Crystal & Symmetry & Theory & Debye temperature Θ_D from the average sound velocity [K] & expt. \\
\hline
In4AlN4As & Imm2 & SevenNet-l3i5 (machine-learned potential) & 327.3 & - \\
BaNbBiO6 & P312 & DFT (PBEsol) & 292.8 & - \\
Zr2TiCu & P4/mmm & DFT-LDA & 332.5 & - \\
Li2SiSe3 & Cc & DFT (PBEsol) & 219.5 & - \\
Sn3Ge3Si2 & Pmm2 & DFT (PBEsol) & 288.0 & - \\
α-NiS & P63/mmc & PET-OMAD-S (machine-learned potential) & 263.6 & Debye temperature = 373 K (calorimetric, low-temperature heat capacity) \\
Sc2CuAl3 & Cm & HSE06 hybrid DFT & 524.9 & - \\
CaPtCu2 & R3m & DFT (PBEsol) & 246.2 & - \\